Simulation summary

Ba2Mn3O2Sb2 (space group I4/mmm) by r²SCAN -> largest atom-resolved magnetic moment 4.10 μ_B, μ_0M 0.00 T, absolute spin polarisation at the Fermi level 0.0 %, energy by which FM order is favored over the best competing order -239 meV per magnetic atom; vs experiment: ordered moment = 3.56 μB (single crystal, for Mn, 6 K, single-crystal neutron diffraction)
Cr6PtW (space group Pm-3), no spin by r²SCAN -> elastic shear modulus 100 GPa, Young's modulus E 267 GPa
CsNd2Te6 (space group I4/mmm) by r2SCAN+rVV10 -> heat of formation -1.3 eV atom⁻¹
Ca6Hg2Mg (space group I4/mcm) by r²SCAN -> ρ 3.66 g/cm3, energy above the lowest-energy combination of other phases 34 meV per atom, cohesive energy of the solid 1.97 eV atom⁻¹, DOS at E_F 0.80 per eV per atom